Calculated properties

According to RPBE, stannous selenide (space group F-43m, no. 216) (remark: doubtful: the gap is so narrow that the bands may be crossed or inverted) has a calculated smallest direct gap of 0.720 eV. Experimentally, SnSe (orthorhombic (GeS-type, Pnma)) has a smallest direct gap of 1.07 eV (single crystal, 20 K, photoreflectance).
At the r²SCAN level, AgLi3Nd2 (space group R-3m, no. 166) (+3% uniaxial strain along [0001]) shows a magnetic moment of 1.6 μB/atom.
According to GGA-PBE, ZnMgSSe (space group Pmm2, no. 25) (+2% uniaxial strain along [001]) has a lattice constant a of 3.992 Å, a lattice constant b of 4.025 Å, a lattice constant c of 5.844 Å, a density of 3.550 g/cm³, a mean distance to the nearest neighbour of 2.439 Å and a shortest distance from Mg to its first shell of neighbours of 2.472 Å.
According to GGA-PBE, AuMgP (space group P-62m, no. 189) has a density of states within about 0.2 eV of the Fermi level of 0.155 states/eV per atom.
According to r²SCAN, Mn2Ba3Se8 (space group R-3m, no. 166) has a density of states within about 0.4 eV of the Fermi level of 0.356 states/eV per atom, a spin polarisation near the Fermi level of 80.66 % and a largest spin moment on one atom of 2.259 μB.
According to HSE, a two-dimensional crystal of Bi2CdTe4 (on the lattice of MnBi2Te4) has an ionization potential of 5.5 eV.
According to GGA-PBE, MoVN2 (space group P-3m1, no. 164) (P-3m1 order with 12% unlike pairs) (remark: doubtful: it includes the strain energy of another functional's geometry) has an energy relative to the P3m1 order with 12% unlike pairs of 1.684 meV/atom.
At the GGA-PBE level, wurtzite zinc monoxide (space group P63mc, no. 186) (remark: doubtful) shows a static dielectric constant of 11. As measured, ZnO (P63mc) has a static permittivity of 8.75.
At the SevenNet-0+D3(BJ) (machine-learned potential) level, Zn3CdS2Se2 (space group P3m1, no. 156) shows a volume of 22 Å³/atom.
According to PET-OMat-S (machine-learned potential), YInAl2N4 (space group Pmmm) (at 5 GPa) has a volume of 11 Å³/atom.
At the PET-OMat-S (machine-learned potential) level, TiFePd (space group Imma) shows a lowest optical phonon at the zone centre (negative if imaginary) of -36.71 cm⁻¹.
At the rSCAN level, AlIn5N6 (space group R3, no. 146) shows a calculated smallest direct gap of 0.630 eV.
According to Stillinger-Weber (force field), Zn6S3SeTe2 (space group P3m1) (+0.8% biaxial strain in the (0001) plane) has an energy relative to the unstrained cell of 1.814 meV/atom and a mean in-plane stress, positive in tension of 1.532 GPa.
According to optB88-vdW, FeMnSr2O6 (space group Fm-3m, no. 225) has a volume of 11 Å³/atom.
At the PET-MAD-S 1.6 (machine-learned potential) level, Ge2Si9C (space group P3m1, no. 156) shows an elastic constant C44 of 53.86 GPa.
According to GGA-PBEsol, AlCu2ScO4 (space group C2/m, no. 12) has a density of 4.836 g/cm³, a mean distance to the nearest neighbour of 1.873 Å, a lattice constant a of 11.41 Å, a lattice constant b of 3.025 Å, a lattice constant c of 5.293 Å and a β of the conventional cell of 98.68 °.
According to LDA, NiCoSrBaO5 (space group Pmmm, no. 47) (at 4 GPa) has a magnetic moment of 0.4 μB/atom.
According to SevenNet-0 (machine-learned potential), Sc2TaNbSe6 (space group R3) (+1% biaxial strain in the (0001) plane) has an energy relative to the unstrained cell of 1.413 meV/atom and a mean in-plane stress, positive in tension of 0.978 GPa.
At the GGA-PBEsol level, ilmenite-type MgGeO3 (space group R-3) (at 2.5 GPa) shows a volume of 10 Å³/atom. When MgGeO3 (R-3) at ambient pressure is measured, the volume is 9.67 Å³/atom (diffraction).
At the GGA-PBE level, Sn2SSe (space group P4/mmm) (+1.6% uniaxial strain along [100], other dimensions held) shows a calculated band gap of 0.0 eV.
According to GGA-PBE, AISe (space group I4/mcm, no. 140) has a density of states within about 0.2 eV of the Fermi level of 0.028 states/eV per atom.
At the MACE-MPA-0 (machine-learned potential) level, MgCdSSe (space group P3m1, no. 156) (+0.5% biaxial strain in the (11-20) plane) shows a volume of 27 Å³/atom.
At the GGA-PBEsol level, Ga3Y (space group Pm-3m, no. 221) shows a lowest optical phonon at the zone centre (negative if imaginary) of 90.33 cm⁻¹.
According to GGA-PBE, PbSiGe2 (space group P-4m2, no. 115) (+1.5% shear strain between [100] and [001]) has a calculated band gap of 0.0 eV.
According to GGA-PBE, ordered Ga0.875Al0.125P (space group P3m1, no. 156) (-1% biaxial strain in the (0001) plane) has a calculated band gap of 1.4 eV.
At the GGA-PBE level, HgSnSTe (space group P4/mmm) (at 1.5 GPa) shows a lattice constant a of 4.113 Å, a lattice constant c of 6.268 Å, a density of 7.500 g/cm³, a mean distance to the nearest neighbour of 2.909 Å and a mean distance from the Hg site to its 6 nearest neighbours of 2.984 Å.
At the GGA-PBEsol level, Mg3GeZn2O6 (space group P3m1, no. 156) shows a hole mass (harmonic mean over directions) of 2.851 m_e.
According to GGA-PBEsol, TiSrN2 (space group P4/nmm, no. 129) (at 20 GPa) has a hole mass (harmonic mean over directions) of 0.254 m_e.
According to GGA-PBEsol, zinc monosulfide (space group P3m1, no. 156) (-3% biaxial strain in the (0001) plane) has an energy relative to the unstrained cell of 18.59 meV/atom and a mean in-plane stress, positive in tension of -5.132 GPa.
At the GGA-PBEsol level, Sn3SSe2 (space group Cmmm, no. 65) shows a volume of 26 Å³/atom.
At the GGA-PBE level, BaCoPtSn2 (space group P4/nmm) shows a formation energy of -0.5 eV/atom.
According to HSE06@PBE, a two-dimensional crystal of Ga4Te2SeS (-1.2% biaxial strain in its plane) has a calculated smallest direct gap of 2.262 eV.